Calculated properties

HSE06 predicts that ZrIn15S16 (Cm) has a calculated max. energy gap near E_F of 0.488 eV and a calculated electronic gap between occupied and empty levels of 0.000 eV.

As measured, Nb2Cu3O8 (P-1) has a band gap of 2.5 eV (film, 145 nm, 295 K, UV-vis absorption edge). HSE12 predicts that Cu-site Sc (Sc_Cu) (site 2 of 2) in Nb2Cu3O8 (#2) (x_Sc = 16.7%) (remark: not the ground state; doubtful) has a calculated max. energy gap near E_F of 2.724 eV.

HSE06+D3(BJ) gives Se-site Te (Te_Se) (next to 2 Pt and 1 Zr) in PtZr2HfSe8 (#10) (1/16 substitution) a calculated max. energy gap near E_F of 1.097 eV and a calculated electronic gap between occupied and empty levels of 1.097 eV.

B3LYP predicts that Si substituting for Ge in MgGeAs2 (I-42d) (1 in 8) has a calculated max. energy gap near E_F of 1.592 eV and a calculated electronic gap between occupied and empty levels of 1.592 eV.

AK13 predicts that O-site N (N_O) (next to 4 Er) in pyrochlore erbium stannate (1/28 substitution) (remark: doubtful) has a calculated max. energy gap near E_F of 1.049 eV.

In experiments on Si0.8Ge0.2 (alloy, amorphous), the optical gap is 1.62 eV (film, hydrogenated (a-Si1-xGex:H), glow discharge). HSE06 gives P substituting for Ge in GeSi4 (I41/amd) (1 in 10) a calculated max. energy gap near E_F of 0.980 eV and a calculated electronic gap between occupied and empty levels of 0.000 eV.

RS-DDH gives the neutral O self-interstitial (O_i) in Zn2ScSbO6 (#146) (40-atom supercell) a calculated max. energy gap near E_F of 4.858 eV and a calculated electronic gap between occupied and empty levels of 4.858 eV.

DSH predicts that PtRb2H4 (#136) has a calculated max. energy gap near E_F of 6.481 eV and a calculated electronic gap between occupied and empty levels of 6.481 eV.